Calculated properties

At the PBEsol+DMFT level, LiNi3 (Pm-3m) shows a largest lasting moment of a d shell in the paramagnet of 0.274 μB, a largest instantaneous moment of a d shell of 1.004 μB and a mass enhancement of the quasiparticles of 2.217. According to LDA, FeRuN4 (P21212) (2 + 2 superlattice) has a density of states within about 0.4 eV of the Fermi level of 0.688 states/eV per atom. According to optB86b-vdW, wurtzite ZnO (P63mc) has a bulk modulus of 139 GPa. As measured, ZnO (P63mc) has a bulk modulus of 136 GPa (wurtzite (B4), powder, 300 K, high-pressure XRD). According to rSCAN, La2ZrTiSiGe (P2221) (1 + 1 superlattice) has a density of states within about 0.4 eV of the Fermi level of 1.148 states/eV per atom. At the PBEsol level, Mg2S2SeTeZn2 (Pm) (superlattice with a 2 + 2 repeat) shows a formation energy of -0.90 eV per atom. According to r²SCAN, V3Ni (Pm-3n) has a volume of 12.5 Å³ per atom. According to r²SCAN, CeN4Sr2Zr (P2/m) (superlattice with a 1 + 1 repeat) has a hole mass (harmonic mean over directions) of 0.533 m_e. At the PBEsol0 level, O2SiSnSr6 (P4/mmm) (superlattice with a 1 + 1 repeat) (remark: doubtful: differences from other cells or methods may come from unequal k-meshes, smearings or other settings) shows a calculated band gap of 0.74 eV. According to EAM (force field), NiTi (P21/m) (remark: doubtful: it relaxed to a cell whose proportions differ from the given one's by over 8%) has a volume of 14.2 Å³ per atom. Experimentally, NiTi (P21/m) has a volume of 13.68 Å³/atom (diffraction). According to r2SCAN+D4, AuCs2CuSeTe (Cm) (superlattice with a 1 + 1 repeat) has a hole mass (harmonic mean over directions) of 0.469 m_e. According to HSE06, AgAuTa6 (P4/mmm) (superlattice with a 1 + 1 repeat) has a density of states within about 0.4 eV of the Fermi level of 0.709 states/eV per atom. According to PBEsol, Sc4AuAg2Cd (R-3m) has a volume of 19.6 Å³ per atom. At the PBEsol level, AgCoCuSn (Pmmm) shows a volume of 14.5 Å³ per atom. At the r²SCAN level, Li2RbSe2Tl (P4mm) (remark: doubtful) shows a hole mass (harmonic mean over directions) of 0.588 m_e. At the r²SCAN level, AlCr5GaMo (Pmm2) (superlattice with a 1 + 1 repeat) shows a density of 7.576 g/cm³, a mean distance to the nearest neighbour of 2.347 Å, a lattice constant a of 4.615 Å, a lattice constant b of 4.618 Å, a lattice constant c of 4.655 Å and a mean distance from Ga to its 12 nearest neighbours of 2.591 Å. At the CHGNet 0.3.0 (machine-learned potential) level, B4 MgS shows a volume of 23.1 Å³ per atom. When MgS (Fm-3m) is measured, the volume is 17.61 Å³/atom (diffraction). At the r²SCAN level, YIrAs (I41md) shows a formation energy of -1.15 eV per atom. At the HSE06 level, Pb5S6Sn (P4/mmm) shows a volume of 26.3 Å³ per atom. According to sX-LDA, HfSe4V (P-3m1) (superlattice with a 1 + 1 repeat) has a net magnetic moment of 0.17 μB per atom. At the WC level, Y2PtAl (Amm2) shows a density of states within about 0.4 eV of the Fermi level of 0.946 states/eV per atom. At the PBEsol+SOC level, Co8Lu2NbV (P-4m2) (superlattice with a 1 + 1 repeat) shows a net magnetic moment of 0.14 μB per atom. At the PBEsol level, Ag2RhRuW4 (Pmma) (superlattice with a 2 + 2 repeat) shows a calculated band gap of 0.00 eV. At the HSE06 level, TiGaRuIr (P3m1) (3 + 3 superlattice) shows a density of states within about 0.4 eV of the Fermi level of 0.294 states/eV per atom. According to v2-sregTM, Ga4GeLa2Pd2Si (Pmn21) (superlattice with a 2 + 2 repeat) has a density of states within about 0.4 eV of the Fermi level of 0.289 states/eV per atom.